Simulation summary

With DFT-PBE, we obtain for Ga2AlP3 (space group C222) ((010) plane strained biaxially by +3%) a V/N of 21.5 Å^3/atom.

Experimentally, ZnO (P63mc) has a volume of 11.90 Å³/atom (293 K, diffraction). Calculations on ZnO (space group F-43m) with PBEsol+D3(BJ) yield a V/N of 11.6 Å^3/atom.

With MACE-MPA-0 (machine-learned potential), we obtain for TaCoAl2 (space group I-4m2) a V/N of 14.5 Å^3/atom.

With DFT-PBE, we obtain for AuHg3 (space group Pm-3m) a V/N of 22.6 Å^3/atom.

Experiment gives HgO (Imm2) a volume of 16.13 Å³/atom (diffraction). Calculations on cinnabar-type mercury(II) oxide with PBE+D3(BJ) yield a V/N of 16.9 Å^3/atom.

With DFT-r2SCAN, we obtain for InZnSiN3 (space group Cc) (+2.4% biaxial strain in the (001) plane) a V/N of 12.2 Å^3/atom.

Calculations on SnGe (space group F-43m) with DFT-PBEsol yield a V/N of 28.6 Å^3/atom.

With PET-OMat-S (machine-learned potential), we obtain for LuVHg (space group I4mm) (remark: not the ground state) a V/N of 21.4 Å^3/atom.